Calculated properties

DFT (PBEsol) gives Ga₂Co₄FeMn [R3m, rhombohedral] (ordered R3m structure with 75% unlike-atom pairs) a total magnetic moment per atom of 1.1 μB/atom.

r2SCAN meta-GGA predicts that FeLa₃O₆ [Cmc2₁, orthorhombic] has a total magnetic moment per atom of 0.5 μB/atom.

HSE06 hybrid DFT gives Mn₆S₃SeTe₂ [Cm, monoclinic] (with the lattice vectors of Zn₆S₃SeTe₂) (remark: doubtful: the cells may differ in a second way, such as a distortion that only some of them made, so their differences needn't come from the stated change) a total magnetic moment per atom of 2.3 μB/atom.

AM05 predicts that NiB₂SiO₆ [R-3, rhombohedral] has a total magnetic moment per atom of 0.2 μB/atom.

DFT (PBEsol) predicts that Ir₂RuCr [P4/mmm, tetragonal] (with the lattice vectors of NbRuIr₂) has a total magnetic moment per atom of 0.2 μB/atom.

DFT (PBEsol) predicts that CrCuTe₂ [R-3m, rhombohedral] has a total magnetic moment per atom of 0.8 μB/atom.

DFT (PBEsol) gives Ga₂AuRh₄Fe [P4/mmm, tetragonal] a total magnetic moment per atom of 0.5 μB/atom.

SOGGA gives Sc2MnCdC [P4/mmm] (on the lattice of Sc2MnAuC) a total magnetic moment per atom of 0.0 μB/atom.

Experiment gives FeCo2Sn (Fm-3m) a saturation moment per atom of 1.295 μB (film, 5 K, magnetometry). DFT (PBEsol) gives FeCo2Sn [P4/mmm] (-1.6% biaxial strain in the (001) plane) a total magnetic moment per atom of 1.3 μB/atom.

Experiment gives Co (Im-3m) a saturation moment per atom of 1.41 μB (bcc). DFT (PBEsol) gives Co [Im-3m] a total magnetic moment per atom of 1.7 μB/atom.

WC gives Al₅Fe [P-62m, hexagonal] (FM) a total magnetic moment per atom of 0.0 μB/atom.

Experimentally, unstrained CoFeCrGe (F-43m) has a saturation moment per atom of 0.75 μB (polycrystal, 5 K, M(H) in a PPMS). r2SCAN+rVV10 gives LiMgPdSn-type CoFeCrGe (biaxial ε∥ = +1.6%, (001) plane) a total magnetic moment per atom of 0.8 μB/atom.

DFT-LDA predicts that Pt₉FeW₂ [P4/mmm, tetragonal] has a total magnetic moment per atom of 0.2 μB/atom.

vdW-DF-C09 predicts that Ir4Mn [C2/m] has a total magnetic moment per atom of 0.0 μB/atom.

r2SCAN meta-GGA gives Ni₂NpSi₂ [I4/mmm, tetragonal] a total magnetic moment per atom of 0.0 μB/atom.

r2SCAN meta-GGA gives Mn₃Pd₃PtFe [Pmm2, orthorhombic] (remark: not the ground state) a total magnetic moment per atom of 2.0 μB/atom.